Simulation summary

| Compound | Symmetry | System | Functional | Cell volume per atom [A^3/atom] | experiment |
|---|---|---|---|---|---|
| tetragonal lutetium tantalate | P-4m2, #115 | - | optB88-vdW | 11.2 | LuTaO4 (P2/c): volume = 11.92 Å³/atom (diffraction) |
| Si2CGe | Pmn21 | - | GFN1-xTB (tight binding) | 16.2 | - |
| orthorhombic CoNiGe₂ | Pmn2₁, #31 | +2% (001) biaxial strain | PBE | 13.7 | - |
| cubic SrMn₁₂Fe | Fm-3c, #226 | - | PBE | 12.5 | - |
| tetragonal Ba₂BiTaO₆ | P4/mmm, #123 | - | r²SCAN | 15.9 | - |
| orthorhombic GeSb₂Se₂Te₂ | Imm2, #44 | - | SevenNet-l3i5 (machine-learned potential) | 30.0 | - |
| orthorhombic SnSi₃C₄ | Amm2, #38 | uniaxial [100] strain of -1.6% | SevenNet-l3i5 (machine-learned potential) | 11.7 | - |
| monoclinic MgZnO₂ | Cm, #8 | - | PBEsol | 11.9 | - |